Computed values

Within AM05, ZrSi4N5 in #166 is found to have a near-Fermi-level density of states (DOS, window half-width ≈ 0.2 eV) of 0.235 states/eV per atom.

Within PBEsol, 3C-SiC in F-43m (-1.2% uniaxial strain along [001]) is found to have a crystallographic density D_x of 3.233 g/cm³, a nearest-neighbor distance averaged over all atoms of 1.884 Å, a d_min(Si–first shell) of 1.884 Å, a d_max from Si to its first coordination shell of 1.884 Å and an avg. transverse strain ε_T of 0.322 %. In experiments on unstrained SiC (β, F-43m), the density is 3.16 g/cm³.

A 2D form of germanium monosulfide (GeS) was studied in PBE, where its frequency of the lowest Γ-point optical mode (negative values denote imaginary frequencies) equals 87.04 cm⁻¹.

Within PBEsol, grattarolaite (Fe3PO7) in #160 ((0001) in-plane biaxial strain of -2.25%) (remark: not the ground state; without LO-TO splitting) is found to have a highest Γ-point phonon frequency of 1028 cm⁻¹.

Within PET-OMat-S (machine-learned potential), WN in P63/mmc (-3% biaxial strain in the (0001) plane) is found to have a V/N of 9.9 Å3/atom. When unstrained WN (P-6m2) is measured, the volume is 10.23 Å³/atom (diffraction).

Within rVV10, GeSiP2 in P3m1 (at 2 GPa) is found to have a V/N of 22.4 Å3/atom.

Within PBE, chalcopyrite-type zinc germanium phosphide (remark: doubtful) is found to have a CBM effective mass of 0.22 m_0.

WTeO3Se3 in #35 (pressurized to 1 GPa) was studied in LDA, where its unit-cell parameter a equals 7.683 Å, its unit-cell parameter b equals 9.419 Å, its c equals 5.408 Å, its crystallographic density D_x equals 5.061 g/cm³, its nearest-neighbor distance averaged over all atoms equals 2.102 Å and its d_min(W–first shell) equals 1.720 Å.

Within PBE+U, Gd12Mn6Sn in #204 is found to have a V/N of 25.8 Å3/atom.

delafossite copper indium oxide was studied in PET-OMat-S (machine-learned potential), where its frequency of the lowest Γ-point optical mode (negative values denote imaginary frequencies) equals 125.9 cm⁻¹.

Within PBE, cubic Laves phase ZrW2 ((001) in-plane biaxial strain of -1.2%) is found to have a V/N of 18.5 Å3/atom. As measured, unstrained ZrW2 (Fd-3m) has a volume of 18.40 Å³/atom (diffraction).

CrGeO4 in Cmmm was studied in PBE, where its crystallographic density D_x equals 5.339 g/cm³, its nearest-neighbor distance averaged over all atoms equals 1.902 Å, its unit-cell parameter a equals 6.351 Å, its unit-cell parameter b equals 6.359 Å, its c equals 2.905 Å and its average distance from the Cr site to its 6 nearest neighbors equals 1.917 Å.

Within PBE, PtNi3Ge2Si2 in #6 (-1.5% uniaxial strain parallel to [001]) is found to have a near-Fermi-level density of states (DOS, window half-width ≈ 0.2 eV) of 0.321 states/eV per atom, an elastic strain energy of 1.286 meV atom⁻¹ and a uniaxial normal stress (compression negative) of -2.002 GPa.

InBeP in #129 was studied in PBEsol, where its near-Fermi-level density of states (DOS, window half-width ≈ 0.2 eV) equals 0.211 states/eV per atom.

Within PBEsol, In2PAs in R3m is found to have a frequency of the lowest Γ-point optical mode (negative values denote imaginary frequencies) of 36.28 cm⁻¹.

LaMnCoGe2 in #119 was studied in PET-OMat-S (machine-learned potential) (remark: not the ground state; without LO-TO splitting), where its highest Γ-point phonon frequency equals 270 cm⁻¹.

Within r2SCAN, KSrBr3 in #127 is found to have a CBM effective mass of 0.39 m_0.

Within PBE, cubic BaFeO3 in #221 (AFM, alternating (001) planes) is found to have a unit-cell parameter a of 3.972 Å, a crystallographic density D_x of 6.390 g/cm³ and a nearest-neighbor distance averaged over all atoms of 2.147 Å. Measurements on BaFeO3 (cubic perovskite, Pm-3m) find a = 3.97 Å (powder). Measurements on BaFeO3 (perovskite type) find a density of 6.303 g/cm³ (X-ray cell volume).

Within PET-OMat-S (machine-learned potential), PbMgSSe in Pmm2 is found to have a G_H of 17.95 GPa and a Hill-averaged Young's modulus of 45.76 GPa.

Sr2HfTiO6 in #123 was studied in revTPSS (remark: doubtful), where its hole effective mass (harmonic mean over directions) equals 1.228 m_0.

HfSSe in #12 (under +1.2% shear between [010] and [100]) was studied in optB86b-vdW, where its hole effective mass (harmonic mean over directions) equals 0.303 m_0.

Ag2SiTeO6 in R3 (+1.2% biaxial strain in the (0001) plane) was studied in LDA, where its V/N equals 12.0 Å3/atom.

Within PBEsol, TaMo in #221 is found to have a near-Fermi-level density of states (DOS, window half-width ≈ 0.2 eV) of 0.591 states/eV per atom and an average Fermi velocity of 7.962 10⁵ m/s.

LuYbAl2O6 in #164 was studied in MACE-MPA-0 (machine-learned potential), where its enthalpy of formation equals -3.18 eV/atom.